Calculated properties

Compound	Space group	System	lab value	Method	Result
Nb₄KO₅F	P4/mmm	-	a = 4.155, c = 8.377 Å (diffraction)	r²SCAN	a 4.161 Å; unit-cell parameter c 8.374 Å
SnHfO₄	Cmmm	point defect V_Hf⁰, 24-atom host supercell, chemical potentials taken from the elemental phases	-	PBE	formation energy E_f 16.7 eV